Measurements on La2CrO6 (C2/c) find a volume of 14.26 Å³/atom (diffraction). With r²SCAN, we obtain for La₂CrO₆ (lanthanum chromium oxide) in C2/c a volume of 14.2 Å³ per atom.